Relaxed structures from a DFT study of interstitial Ta in ZrSiO4 (I41/amd)

They can include metastable forms and reference structures, such as a clean host or a free molecule. Learned potentials proposed many of the starting structures, and made any amorphous part.

A periodic cell (O64Si16TaZr16, charge -5), relaxed in DD-RSH-CAM:
97
Lattice="6.6226 -6.6226 5.988 6.6226 6.6226 5.988 -6.6226 -6.6226 5.988" pbc="T T T"
Ta 1.645 0.088 1.492
O -1.196 -1.687 2.633
O 1.261 -1.798 2.711
Zr 3.092 1.507 3.474
Si 0.006 -1.629 3.704
O 3.347 -2.947 4.264
O 3.357 -0.527 4.289
O -0.021 -2.846 4.803
O 0.015 -0.451 4.819
Zr -0.08 -4.95 5.233
Si 3.327 -1.73 5.315
O -2.17 -4.959 5.577
O 4.468 -4.982 5.61
O 2.047 -4.975 5.706
O 2.098 1.538 5.704
O 4.611 1.601 5.785
O 2.097 -1.733 6.349
O 4.519 -1.694 6.395
Si -3.589 -4.868 6.528
Zr 6.502 4.903 6.568
Si 3.312 -4.982 6.717
Zr -0.014 -1.663 6.686
Si 3.327 1.592 6.717
Zr 6.621 -1.727 6.756
O 6.133 -6.405 6.986
O -0.046 -3.783 7.142
O 6.628 2.796 7.119
O -0.004 -6.193 7.168
O 6.664 0.377 7.19
O 6.498 -3.702 7.28
O -3.202 -3.703 7.683
O 3.302 -6.193 7.793
O 3.343 -3.782 7.819
O 3.314 0.4 7.815
O 3.272 2.831 7.782
O -2.84 -6.396 7.968
Zr 3.354 -8.265 8.189
Si -0.015 -4.982 8.243
Si 6.64 1.622 8.215
Zr 3.311 -1.663 8.274
Zr -3.206 -8.339 8.391
Si 6.889 -4.862 8.438
O -1.222 -1.694 8.565
O 1.2 -1.736 8.61
O -1.1 -8.389 8.683
O 1.285 -8.316 8.703
O 7.801 -1.651 8.694
O 5.383 -1.623 8.705
O 1.25 -4.974 9.255
O 5.414 1.664 9.267
O 7.822 1.653 9.318
O -1.17 -4.984 9.35
O 5.466 -4.953 9.386
Si -0.029 -1.731 9.644
Zr 3.376 -4.95 9.728
O 7.746 -4.191 9.682
Zr 9.964 1.607 9.744
Zr 3.288 1.736 9.678
Si 0.074 -8.343 9.778
Si 6.584 -1.627 9.77
O 3.513 -9.349 10.003
O 9.947 -2.873 10.072
O 9.888 -0.47 10.15
O 3.278 -0.45 10.142
O 3.309 -7 10.157
O 3.316 -2.846 10.158
O -0.05 -2.948 10.696
O -0.055 -0.528 10.668
O 0.031 -7.093 10.799
O 6.61 -0.378 10.792
O -0.027 -9.496 10.876
O 6.404 -2.725 10.948
Si 3.334 -8.25 11.179
Zr -0.045 -5.017 11.205
Si 9.845 -1.719 11.17
O 2.176 -10.819 11.27
Zr 6.631 -4.888 11.272
Si 3.289 -1.629 11.256
Zr 0.206 -11.74 11.49
O 2.096 -4.97 11.63
O 4.505 -4.959 11.683
O 4.535 -8.246 12.245
O 8.634 -1.692 12.245
O 2.118 -8.274 12.255
O 2.035 -1.798 12.25
O 11.018 -1.769 12.265
O 4.491 -1.685 12.328
Si 3.278 -5 12.734
Zr 6.565 -1.641 12.76
O 6.606 -6.223 13.135
O 6.646 -3.791 13.167
O 3.254 -6.245 13.759
O 3.289 -3.825 13.829
Zr 3.298 -8.35 14.194
Si 6.592 -5.03 14.233
O 7.82 -5.083 15.246
O 5.307 -5.022 15.161

A periodic cell (O64Si16TaZr16, charge +3, net moment 2 μB), relaxed in DD-RSH-CAM with forces of up to 0.11 eV/Å left:
97
Lattice="6.6226 -6.6226 5.988 6.6226 6.6226 5.988 -6.6226 -6.6226 5.988" pbc="T T T"
O 1.272 -1.823 2.621
O -1.15 -2.004 2.73
Si 0.15 -1.889 3.736
Zr 3.355 1.643 3.716
O 3.303 -0.467 4.142
O 3.319 -2.887 4.169
O -0.162 -0.408 4.415
O 0.148 -2.895 4.939
Si 3.313 -1.666 5.231
Zr 0.019 -5.014 5.254
O 2.107 1.599 5.646
O 4.529 1.61 5.643
O -4.534 -5.039 5.652
O -2.094 -4.969 5.651
O 2.128 -5.01 5.665
O 4.574 -4.936 5.672
O 4.529 -1.678 6.3
O 2.089 -1.608 6.3
Si -3.31 -4.981 6.72
Si 3.339 -4.91 6.714
Zr 6.642 -1.633 6.697
Si 3.321 1.563 6.702
Zr 6.684 4.825 6.688
Zr 0.023 -1.729 6.846
O 6.771 -3.75 7.013
O 0.009 -6.189 7.147
O 6.631 2.806 7.121
O 0.012 -3.778 7.206
O 6.632 0.418 7.152
O 6.463 -6.237 7.532
O -3.32 -6.179 7.81
O 3.416 -6.142 7.816
O -3.304 -3.76 7.782
O 3.247 -3.725 7.806
O 3.348 0.394 7.798
O 3.297 2.763 7.78
Zr 3.152 -8.516 8.117
Zr -3.267 -8.29 8.236
Si -0.013 -5.001 8.241
Si 6.772 -4.757 8.216
Zr 3.343 -1.636 8.208
Si 6.64 1.618 8.234
O -1.208 -8.27 8.625
O 1.184 -8.26 8.61
O 5.438 -1.683 8.628
O 7.85 -1.675 8.638
O -1.183 -1.646 8.674
O 1.218 -1.634 8.681
Ta 5.047 -6.637 8.966
O 5.469 -4.645 9.219
O -1.207 -5 9.315
O 1.184 -5.01 9.33
O 7.894 -4.824 9.332
O 5.438 1.658 9.312
O 7.85 1.651 9.302
Si -0.013 -8.269 9.698
Si 6.64 -1.643 9.705
Zr 3.343 1.612 9.732
Zr 9.944 1.645 9.712
Zr 3.153 -4.755 9.823
Si 0.013 -1.636 9.763
O 3.247 -9.544 10.134
O 3.417 -7.126 10.123
O 9.982 -2.879 10.133
O 9.965 -0.453 10.145
O 3.348 -0.418 10.141
O 3.297 -2.788 10.161
O 0.012 -9.492 10.734
O 0.008 -7.081 10.793
O 0.029 -2.878 10.808
O 6.63 -2.832 10.818
O 6.632 -0.443 10.788
O 0.003 -0.456 10.882
Zr 0.023 -11.541 11.094
Si 3.34 -8.358 11.225
Zr -0.026 -5.013 11.233
Si 9.969 -1.671 11.201
Si 3.321 -1.587 11.238
Zr 6.684 -4.85 11.251
O 4.524 -4.951 11.6
O 2.102 -4.939 11.672
O 2.129 -8.259 12.275
O 4.574 -8.333 12.269
O 8.725 -1.709 12.255
O 11.146 -1.695 12.328
O 2.108 -1.624 12.294
O 4.529 -1.635 12.297
Si 3.346 -4.976 12.727
Zr 6.597 -1.635 12.695
O 6.625 -6.192 13.046
O 6.651 -3.77 13.119
O 3.343 -6.194 13.783
O 3.359 -3.768 13.795
Zr 3.321 -8.292 14.216
Si 6.636 -5.012 14.165
O 7.841 -5.013 15.247
O 5.439 -5.002 15.254

A periodic cell (O64Si16TaZr16, charge +1, net moment 2 μB), relaxed in DD-RSH-CAM with forces of up to 0.22 eV/Å left:
97
Lattice="6.6226 -6.6226 5.988 6.6226 6.6226 5.988 -6.6226 -6.6226 5.988" pbc="T T T"
Ta 1.644 0.091 1.504
O -1.26 -1.743 2.697
O 1.181 -1.667 2.694
Si -0.051 -1.676 3.758
Zr 3.384 1.661 3.755
O 3.331 -2.892 4.197
O 3.337 -0.449 4.156
O 0.018 -2.876 4.83
O -0.043 -0.435 4.799
Zr 0.033 -4.981 5.213
Si 3.309 -1.654 5.24
O -2.052 -4.834 5.545
O 4.476 -4.971 5.626
O 2.09 1.634 5.599
O 4.504 1.652 5.646
O 2.086 -4.986 5.657
O -4.514 -5.057 5.909
O 2.093 -1.648 6.307
O 4.514 -1.644 6.319
Si 3.288 -4.976 6.736
Si -3.105 -4.855 6.722
Zr -0.007 -1.669 6.741
Zr 6.616 -1.645 6.726
Si 3.279 1.643 6.705
Zr 6.503 4.861 6.689
O -0.007 -6.173 7.14
O 6.484 -3.723 7.113
O 6.626 0.408 7.147
O 6.639 2.793 7.122
O 6.212 -6.14 7.246
O -0.007 -3.761 7.164
O -2.911 -6.153 7.708
O 3.301 -6.173 7.819
O 3.3 -3.761 7.795
O -3.193 -3.732 7.848
O 3.287 0.442 7.79
O 3.271 2.843 7.79
Zr 3.297 -8.28 8.224
Si 0.006 -4.976 8.225
Si 6.393 -4.845 8.239
Zr 3.304 -1.671 8.22
Si 6.627 1.615 8.213
Zr -3.196 -8.393 8.272
O -1.133 -8.306 8.647
O 7.817 -1.682 8.641
O -1.217 -1.644 8.643
O 1.247 -8.271 8.656
O 5.398 -1.678 8.663
O 1.204 -1.647 8.65
O 7.792 -5.044 9.069
O -1.182 -4.97 9.334
O 1.208 -4.986 9.302
O 5.407 1.634 9.258
O 7.821 1.627 9.306
O 5.337 -4.832 9.413
Si 0.049 -8.289 9.732
Zr 3.259 -4.981 9.75
Si -0.011 -1.651 9.72
Si 6.617 -1.677 9.727
Zr 3.34 1.647 9.66
Zr 9.91 1.634 9.728
O 3.273 -2.874 10.133
O 9.903 -0.461 10.143
O 3.255 -9.523 10.154
O 3.313 -7.087 10.154
O 9.893 -2.885 10.153
O 3.339 -0.434 10.164
O 0.028 -9.506 10.794
O 0.017 -7.082 10.805
O -0.027 -2.889 10.762
O 6.665 -2.899 10.793
O 6.607 -0.463 10.795
O -0.034 -0.445 10.803
Zr -0.091 -11.58 11.202
Si 3.303 -8.302 11.221
Zr 0.007 -4.984 11.22
Si 3.348 -1.674 11.206
Si 9.874 -1.668 11.216
Zr 6.58 -4.975 11.283
O 2.097 -4.998 11.644
O 4.512 -4.991 11.69
O 2.102 -8.307 12.307
O 4.52 -8.303 12.287
O 2.124 -1.661 12.281
O 4.561 -1.749 12.264
O 8.675 -1.65 12.291
O 11.054 -1.68 12.301
Si 3.292 -5.011 12.735
Zr 6.627 -1.658 12.722
O 6.633 -6.18 13.158
O 6.65 -3.779 13.157
O 3.292 -6.217 13.802
O 3.28 -3.832 13.826
Zr 3.304 -8.272 14.222
Si 6.641 -4.978 14.241
O 5.415 -4.969 15.301
O 7.83 -4.985 15.349

A periodic cell (O64Si16TaZr16, charge -1, net moment 2 μB), relaxed in DD-RSH-CAM with forces of up to 0.11 eV/Å left:
97
Lattice="6.6226 -6.6226 5.988 6.6226 6.6226 5.988 -6.6226 -6.6226 5.988" pbc="T T T"
O 0.386 0.237 0.83
O -1.178 -1.677 2.662
O 1.274 -1.702 2.687
Si 0.051 -1.616 3.729
Zr 3.26 1.627 3.739
O 3.384 -2.909 4.183
O 3.328 -0.475 4.16
O 0.001 -2.837 4.799
O 0.008 -0.414 4.815
Zr -0.017 -4.939 5.219
Si 3.337 -1.681 5.238
O -4.446 -4.941 5.609
O 2.08 -4.849 5.572
O -2.071 -4.983 5.675
O 2.129 1.635 5.686
O 4.539 1.62 5.651
O 4.519 -5.127 5.853
O 2.111 -1.664 6.279
O 4.529 -1.686 6.338
Zr 6.773 4.839 6.573
Si -3.292 -4.991 6.738
Si 3.156 -4.882 6.738
Zr 0.01 -1.65 6.695
Si 3.348 1.614 6.737
Zr 6.636 -1.707 6.761
O 0.018 -3.766 7.142
O 6.666 2.778 7.11
O 0.021 -6.168 7.152
O 6.71 -3.737 7.202
O 6.617 0.379 7.172
Ta 5.068 -6.503 7.502
O 2.973 -6.171 7.723
O -3.314 -6.206 7.799
O -3.32 -3.787 7.809
O 3.237 -3.711 7.809
O 3.34 0.407 7.812
O 3.337 2.798 7.832
Zr -3.291 -8.308 8.227
Si 0.002 -4.967 8.239
Zr 3.329 -1.656 8.249
Si 6.639 1.608 8.21
Zr 3.237 -8.366 8.289
Si 6.392 -4.756 8.469
O -1.216 -1.747 8.587
O 1.222 -1.69 8.577
O -1.234 -8.3 8.675
O 1.156 -8.319 8.677
O 5.448 -1.655 8.712
O 7.864 -1.649 8.678
O -1.23 -4.995 9.285
O 1.195 -4.979 9.324
O 7.846 1.642 9.277
O 5.432 1.663 9.293
O 7.78 -4.911 9.382
Si 0.007 -1.728 9.633
Zr 3.426 -4.987 9.703
O 5.467 -4.229 9.72
Zr 3.345 1.636 9.722
Zr 9.93 1.623 9.695
Si -0.037 -8.33 9.757
Si 6.677 -1.621 9.774
O 3.28 -7.109 10.148
O 3.292 -2.855 10.124
O 9.937 -2.894 10.137
O 3.308 -9.532 10.184
O 9.94 -0.467 10.179
O 3.347 -0.447 10.163
O -0.018 -0.496 10.631
O 0.052 -2.934 10.709
O -0.008 -9.535 10.829
O -0.017 -7.116 10.818
O 6.652 -0.367 10.792
O 6.849 -2.723 10.953
Zr 0.13 -11.667 11.25
Si 3.308 -8.299 11.231
Zr 0.028 -5.031 11.193
Si 3.398 -1.683 11.209
Si 9.946 -1.703 11.224
Zr 6.639 -4.875 11.312
O 4.527 -5.078 11.72
O 2.098 -5.027 11.667
O 11.205 -1.74 12.24
O 2.11 -8.303 12.316
O 4.52 -8.291 12.291
O 2.226 -1.745 12.299
O 4.61 -1.675 12.274
O 8.778 -1.691 12.337
Si 3.296 -5.026 12.736
Zr 6.672 -1.62 12.756
O 6.623 -6.197 13.192
O 6.62 -3.771 13.201
O 3.29 -6.216 13.837
O 3.324 -3.808 13.811
Zr 3.313 -8.319 14.215
Si 6.613 -4.994 14.264
O 5.407 -4.987 15.343
O 7.849 -4.99 15.309

A periodic cell (O64Si16TaZr16, charge +5), relaxed in HSE06 with forces of up to 0.34 eV/Å left:
97
Lattice="6.6226 -6.6226 5.988 6.6226 6.6226 5.988 -6.6226 -6.6226 5.988" pbc="T T T"
O 1.213 -1.68 2.577
O -1.227 -1.696 2.657
Si 0.018 -1.69 3.711
Zr 3.144 1.492 3.792
O 3.287 -2.886 4.139
O 3.25 -0.491 4.177
O -0.001 -2.877 4.845
O 0.045 -0.443 4.768
Zr -0.015 -5.024 5.104
Si 3.257 -1.718 5.244
O -2.082 -4.969 5.635
O 4.477 -4.987 5.617
O 2.029 -4.923 5.639
O 2.077 1.649 5.645
O 4.499 1.588 5.624
O -4.517 -4.844 5.712
O 2.057 -1.697 6.324
O 4.499 -1.698 6.272
Si 3.262 -4.983 6.693
Zr 6.57 -1.69 6.694
Zr -0.031 -1.52 6.65
Si 3.308 1.632 6.733
Si -3.268 -4.923 6.751
Zr 6.482 4.967 6.77
O 0.024 -6.157 7.038
O 6.545 -3.75 7.148
O 6.592 2.855 7.121
O 6.618 -6.198 7.169
O 6.661 0.411 7.15
O -0.168 -3.603 7.602
O -3.391 -6.169 7.814
O 3.27 -6.2 7.757
O 3.265 -3.774 7.775
O 3.306 0.426 7.822
O 3.307 2.874 7.784
O -3.05 -3.705 7.888
Zr 3.364 -1.706 8.114
Zr 3.277 -8.261 8.194
Si 0.085 -5.13 8.23
Si 6.588 -4.974 8.218
Si 6.606 1.652 8.203
Zr -3.264 -8.268 8.318
O 1.196 -8.253 8.598
O -1.22 -8.236 8.643
O 7.808 -1.746 8.62
O 5.389 -1.591 8.599
O 1.282 -1.609 8.759
Ta -1.251 -3.013 9.232
O -1.214 -5.073 9.297
O 1.23 -5.096 9.329
O 5.397 -5.008 9.303
O 7.818 -4.894 9.288
O 5.383 1.631 9.272
O 7.816 1.661 9.278
Si 0.007 -8.286 9.701
Zr 3.339 -4.992 9.673
Si 6.583 -1.683 9.69
Zr 9.923 1.678 9.713
Zr 3.304 1.771 9.706
O 3.56 -2.865 10.033
O 3.261 -9.466 10.086
O 3.287 -7.043 10.076
O 10.223 -2.859 10.139
O 9.809 -0.43 10.077
Si 1.326 -0.976 10.22
O 2.988 -0.441 10.198
O -0.247 -2.981 10.746
O 0.006 -9.498 10.772
O -0.03 -7.096 10.806
O 6.55 -2.875 10.791
O 6.58 -0.467 10.755
O 0.024 -0.345 10.845
Si 3.285 -8.244 11.142
Zr 6.577 -4.943 11.215
Si 3.413 -1.774 11.171
Si 9.918 -1.578 11.197
Zr -0.051 -11.519 11.26
Zr 0.043 -5.095 11.309
O 2.1 -4.863 11.588
O 4.525 -4.932 11.63
O 1.829 -1.817 11.673
O 2.053 -8.23 12.222
O 4.489 -8.226 12.207
O 8.69 -1.721 12.22
O 11.12 -1.556 12.281
O 4.429 -1.587 12.351
Si 3.298 -4.845 12.671
Zr 6.633 -1.692 12.685
O 6.625 -6.155 13.096
O 6.623 -3.739 13.149
O 3.239 -6.059 13.746
O 3.263 -3.629 13.732
Zr 3.115 -8.041 14.021
Si 6.605 -4.967 14.221
O 5.241 -8 14.469
O 7.826 -5.074 15.308
O 5.373 -4.931 15.269

A periodic cell (O64Si16TaZr16, charge -2, net moment 1 μB), relaxed in HSE06 with forces of up to 0.22 eV/Å left:
97
Lattice="6.6226 -6.6226 5.988 6.6226 6.6226 5.988 -6.6226 -6.6226 5.988" pbc="T T T"
Ta 1.693 0.175 1.577
O -1.186 -1.706 2.625
O 1.255 -1.747 2.732
Zr 3.369 1.548 3.621
Si -0.016 -1.706 3.739
O 3.351 -2.934 4.242
O 3.263 -0.496 4.28
O -0.021 -2.899 4.832
O -0.033 -0.459 4.781
Zr -0.059 -4.999 5.236
Si 3.295 -1.719 5.309
O -2.135 -4.965 5.592
O 4.499 -4.983 5.64
O 2.057 1.614 5.611
O 4.521 1.617 5.643
O 2.057 -4.986 5.685
O 2.066 -1.735 6.359
O 4.51 -1.662 6.375
Si -3.526 -4.853 6.527
Si 3.302 -4.963 6.726
Zr -0.022 -1.69 6.734
Zr 6.614 -1.651 6.711
Si 3.277 1.625 6.677
Zr 6.558 4.934 6.676
O 6.636 2.825 7.129
O 0.001 -6.219 7.176
O -0.029 -3.779 7.153
O 6.466 -3.68 7.197
O 6.627 0.41 7.152
O 6.162 -6.177 7.309
O 3.278 2.858 7.743
O 3.296 -6.166 7.824
O -3.229 -3.748 7.755
O 3.308 -3.747 7.824
O 3.283 0.419 7.764
O -2.796 -6.374 8.035
Zr 3.351 -8.242 8.188
Si -0.012 -4.989 8.229
Si 6.642 1.633 8.222
Si 6.393 -4.865 8.262
Zr 3.295 -1.644 8.271
Zr -3.178 -8.372 8.362
O -1.231 -1.678 8.635
O 7.815 -1.688 8.624
O -1.102 -8.412 8.66
O 1.293 -8.311 8.687
O 1.192 -1.655 8.656
O 5.38 -1.645 8.701
O 7.747 -5.05 9.188
O 1.216 -4.977 9.292
O 5.412 1.643 9.271
O 7.832 1.627 9.319
O -1.164 -4.905 9.361
O 5.317 -4.817 9.434
Zr 3.307 1.75 9.643
Si -0.026 -1.668 9.719
Si 6.624 -1.675 9.732
Si 0.074 -8.332 9.757
Zr 3.249 -4.934 9.766
Zr 9.958 1.6 9.755
O 3.536 -9.359 9.997
O 9.904 -2.923 10.112
O 9.889 -0.492 10.13
O 3.316 -6.991 10.166
O 3.257 -2.829 10.18
O 3.286 -0.395 10.16
O 0.006 -7.068 10.782
O 0.002 -2.897 10.773
O 6.675 -2.903 10.794
O -0.069 -0.466 10.799
O 6.631 -0.463 10.807
O -0.013 -9.497 10.86
Si 3.341 -8.257 11.18
Zr -0.018 -4.972 11.228
Si 9.884 -1.715 11.188
O 2.186 -10.86 11.267
Zr 6.598 -4.991 11.265
Si 3.337 -1.598 11.254
Zr 0.184 -11.663 11.382
O 2.079 -4.962 11.654
O 4.51 -4.977 11.701
O 2.104 -8.284 12.243
O 4.533 -8.277 12.28
O 4.589 -1.719 12.267
O 8.683 -1.679 12.281
O 11.083 -1.694 12.27
O 2.132 -1.644 12.359
Zr 6.633 -1.692 12.737
Si 3.283 -5.009 12.753
O 6.597 -6.226 13.107
O 6.648 -3.802 13.137
O 3.247 -6.254 13.778
O 3.287 -3.819 13.836
Zr 3.296 -8.339 14.195
Si 6.586 -5.028 14.221
O 7.816 -5.087 15.25
O 5.325 -5.032 15.199

A periodic cell (O64Si16TaZr16, charge +3), relaxed in HSE06:
97
Lattice="6.6226 -6.6226 5.988 6.6226 6.6226 5.988 -6.6226 -6.6226 5.988" pbc="T T T"
Ta 1.782 0.061 1.938
O -1.288 -1.775 2.668
O 1.122 -1.677 2.694
Si -0.129 -1.697 3.783
Zr 3.471 1.753 3.803
O 3.138 -0.448 3.971
O 3.372 -2.893 4.166
O -0.021 -2.895 4.84
O -0.061 -0.42 4.777
Zr 0.044 -4.986 5.221
Si 3.259 -1.622 5.178
O -2.108 -4.846 5.519
O 2.121 1.633 5.587
O 2.106 -4.97 5.66
O 4.53 -5.015 5.653
O 4.553 1.638 5.654
O -4.622 -5.26 6.225
O 4.499 -1.54 6.229
O 2.063 -1.639 6.27
Si 3.313 -4.964 6.743
Si -3.104 -4.867 6.74
Zr 6.602 -1.631 6.719
Si 3.303 1.644 6.701
Zr 6.481 4.838 6.674
Zr -0.018 -1.667 6.757
O -0.003 -6.182 7.135
O 6.463 -3.741 7.098
O 6.665 0.423 7.137
O 6.675 2.837 7.128
O -0.006 -3.759 7.158
O 6.435 -6.234 7.315
O -2.868 -6.156 7.744
O 3.346 -6.169 7.829
O 3.334 -3.731 7.795
O 3.3 0.439 7.785
O 3.304 2.864 7.77
O -3.166 -3.726 7.86
Zr -3.067 -8.514 8.22
Zr 3.284 -8.264 8.237
Si 0.037 -4.976 8.221
Si 6.413 -4.838 8.239
Zr 3.294 -1.66 8.209
Si 6.674 1.626 8.214
O -1.103 -8.309 8.65
O 1.268 -8.268 8.649
O 5.38 -1.678 8.647
O 7.816 -1.7 8.632
O -1.217 -1.636 8.67
O 1.217 -1.639 8.65
O 7.827 -5.009 9.117
O 1.247 -4.984 9.296
O 5.44 1.641 9.25
O 7.861 1.644 9.316
O -1.143 -4.961 9.352
O 5.36 -4.841 9.41
Zr 3.399 1.658 9.602
Si 0.087 -8.296 9.742
Si 6.609 -1.68 9.719
Si 0.008 -1.642 9.731
Zr 9.937 1.614 9.742
Zr 3.283 -4.967 9.757
O 9.912 -0.44 10.144
O 3.233 -9.544 10.164
O 3.323 -7.084 10.154
O 3.218 -2.856 10.178
O 9.908 -2.862 10.165
O 3.323 -0.398 10.179
O 0.058 -9.517 10.804
O 0.042 -7.076 10.8
O 0.008 -2.88 10.799
O 6.681 -2.905 10.797
O 6.608 -0.457 10.79
O 0.008 -0.455 10.86
Zr -0.062 -11.578 11.207
Si 3.296 -8.307 11.226
Zr 0.057 -5.003 11.215
Si 3.329 -1.632 11.23
Si 9.894 -1.637 11.22
Zr 6.597 -4.965 11.314
O 2.112 -5.016 11.642
O 4.542 -4.998 11.688
O 2.088 -8.32 12.314
O 4.523 -8.301 12.295
O 4.582 -1.771 12.259
O 11.111 -1.668 12.285
O 8.706 -1.624 12.305
O 2.146 -1.537 12.412
Si 3.315 -5.053 12.725
Zr 6.666 -1.656 12.705
O 6.672 -6.181 13.166
O 6.69 -3.767 13.176
O 3.311 -6.242 13.808
O 3.287 -3.863 13.815
Zr 3.3 -8.266 14.216
Si 6.682 -4.979 14.263
O 5.437 -4.973 15.31
O 7.871 -4.989 15.395

A periodic cell (O64Si16TaZr16, charge +5), relaxed in DD-RSH-CAM with forces of up to 0.11 eV/Å left:
97
Lattice="6.6226 -6.6226 5.988 6.6226 6.6226 5.988 -6.6226 -6.6226 5.988" pbc="T T T"
O 1.207 -1.678 2.583
O -1.219 -1.69 2.656
Si 0.017 -1.69 3.712
Zr 3.134 1.476 3.797
O 3.292 -2.882 4.144
O 3.252 -0.504 4.178
O -0.003 -2.868 4.844
O 0.037 -0.451 4.77
Zr -0.013 -5.026 5.095
Si 3.257 -1.719 5.247
O -2.085 -4.973 5.638
O 4.474 -4.986 5.616
O 2.04 -4.929 5.635
O 2.079 1.643 5.647
O 4.486 1.585 5.622
O -4.505 -4.846 5.714
O 2.06 -1.694 6.322
O 4.491 -1.701 6.275
Zr -0.039 -1.511 6.642
Si 3.265 -4.982 6.69
Zr 6.568 -1.684 6.694
Si 3.305 1.628 6.732
Si -3.264 -4.929 6.754
Zr 6.482 4.972 6.783
O 0.027 -6.146 7.043
O 6.552 -3.753 7.15
O 6.654 0.423 7.149
O 6.592 2.85 7.122
O 6.608 -6.187 7.174
O -0.166 -3.606 7.621
O -3.383 -6.169 7.816
O 3.271 -6.194 7.753
O 3.27 -3.782 7.771
O 3.308 0.433 7.823
O 3.305 2.865 7.782
O -3.051 -3.723 7.894
Zr 3.36 -1.707 8.11
Zr 3.276 -8.262 8.193
Si 0.088 -5.128 8.234
Si 6.585 -4.971 8.22
Si 6.605 1.656 8.203
Zr -3.256 -8.277 8.327
O -1.389 -1.401 8.458
O 1.188 -8.256 8.599
O -1.212 -8.239 8.643
O 7.802 -1.729 8.617
O 5.396 -1.599 8.601
O 1.288 -1.594 8.765
Ta -1.261 -3.026 9.235
O -1.202 -5.07 9.3
O 1.23 -5.1 9.327
O 5.401 -4.998 9.305
O 7.807 -4.904 9.29
O 5.392 1.635 9.273
O 7.808 1.656 9.278
Si 0.006 -8.284 9.702
Zr 3.338 -4.993 9.67
Si 6.587 -1.679 9.688
Zr 9.926 1.677 9.718
Zr 3.301 1.774 9.703
O 3.551 -2.859 10.031
O 3.259 -9.458 10.082
O 3.28 -7.049 10.067
O 10.225 -2.852 10.142
O 9.82 -0.435 10.079
Si 1.336 -0.987 10.225
O 2.982 -0.451 10.204
O -0.249 -2.983 10.74
O 0.003 -9.488 10.774
O -0.03 -7.099 10.803
O 6.559 -2.864 10.789
O 6.58 -0.473 10.756
O 0.059 -0.335 10.856
Si 3.279 -8.242 11.135
Zr 6.574 -4.942 11.216
Si 3.405 -1.779 11.171
Si 9.921 -1.579 11.196
Zr -0.047 -11.513 11.261
Zr 0.044 -5.096 11.314
O 2.105 -4.873 11.594
O 4.515 -4.928 11.629
O 1.83 -1.826 11.658
O 2.056 -8.225 12.215
O 4.476 -8.217 12.194
O 8.699 -1.715 12.221
O 4.415 -1.601 12.349
O 11.116 -1.557 12.279
Si 3.296 -4.845 12.672
Zr 6.638 -1.691 12.685
O 6.616 -6.144 13.101
O 6.62 -3.742 13.145
O 3.24 -6.051 13.747
O 3.267 -3.639 13.734
Zr 3.114 -8.03 14.006
Si 6.604 -4.961 14.221
O 7.82 -5.056 15.304
O 5.38 -4.929 15.269

A periodic cell (O64Si16TaZr16, charge -2, net moment 1 μB), relaxed in DD-RSH-CAM with forces of up to 0.18 eV/Å left:
97
Lattice="6.6226 -6.6226 5.988 6.6226 6.6226 5.988 -6.6226 -6.6226 5.988" pbc="T T T"
Ta 1.694 0.17 1.568
O -1.185 -1.701 2.633
O 1.246 -1.735 2.737
Zr 3.391 1.547 3.638
Si -0.017 -1.702 3.741
O 3.346 -2.929 4.247
O 3.266 -0.507 4.296
O -0.022 -2.89 4.832
O -0.033 -0.465 4.785
Zr -0.058 -4.996 5.228
Si 3.294 -1.725 5.318
O 4.48 -4.987 5.642
O -2.137 -4.949 5.59
O 2.065 1.617 5.613
O 4.513 1.619 5.639
O 2.055 -4.987 5.691
O 2.072 -1.736 6.364
O 4.504 -1.674 6.379
Si -3.522 -4.836 6.516
Si 3.294 -4.967 6.73
Zr -0.02 -1.689 6.732
Zr 6.614 -1.656 6.714
Si 3.277 1.624 6.676
Zr 6.56 4.935 6.672
O 6.639 2.812 7.126
O -0.003 -6.209 7.175
O -0.027 -3.785 7.156
O 6.477 -3.687 7.199
O 6.626 0.412 7.153
O 6.179 -6.162 7.315
O 3.283 2.849 7.742
O 3.292 -6.164 7.823
O -3.232 -3.752 7.756
O 3.302 -3.757 7.824
O 3.287 0.425 7.76
O -2.827 -6.388 8.085
Zr 3.349 -8.241 8.186
Si -0.008 -4.988 8.228
Si 6.643 1.629 8.22
Si 6.392 -4.862 8.266
Zr 3.296 -1.645 8.273
Zr -3.179 -8.374 8.374
O -1.224 -1.681 8.63
O 7.81 -1.687 8.627
O -1.098 -8.406 8.665
O 1.283 -8.301 8.682
O 1.185 -1.661 8.655
O 5.387 -1.65 8.701
O 7.738 -5.06 9.181
O 1.211 -4.976 9.293
O 5.418 1.648 9.267
O 7.826 1.626 9.315
O -1.155 -4.917 9.359
O 5.319 -4.815 9.431
Zr 3.308 1.749 9.633
Si -0.028 -1.674 9.715
Si 6.624 -1.674 9.731
Si 0.076 -8.325 9.756
Zr 3.252 -4.933 9.767
Zr 9.961 1.596 9.759
O 3.511 -9.346 9.998
O 9.912 -2.912 10.113
O 9.89 -0.497 10.13
O 3.315 -6.99 10.17
O 3.264 -2.822 10.185
O 3.29 -0.408 10.157
O 0.011 -7.071 10.784
O -0.005 -2.898 10.765
O 6.67 -2.896 10.791
O -0.069 -0.479 10.79
O 6.628 -0.467 10.803
O 0.004 -9.479 10.861
Si 3.341 -8.249 11.18
Zr -0.014 -4.971 11.234
Si 9.883 -1.711 11.19
O 2.194 -10.886 11.25
Zr 6.6 -4.99 11.264
Si 3.341 -1.598 11.257
Zr 0.188 -11.671 11.382
O 2.087 -4.962 11.656
O 4.504 -4.978 11.701
O 2.116 -8.286 12.246
O 4.528 -8.276 12.275
O 4.587 -1.707 12.271
O 8.684 -1.681 12.274
O 11.073 -1.687 12.272
O 2.147 -1.645 12.361
Zr 6.633 -1.689 12.73
Si 3.287 -5.009 12.752
O 6.594 -6.218 13.102
O 6.634 -3.807 13.129
O 3.249 -6.249 13.773
O 3.292 -3.828 13.836
Zr 3.296 -8.336 14.196
Si 6.58 -5.026 14.213
O 7.805 -5.075 15.234
O 5.321 -5.034 15.184
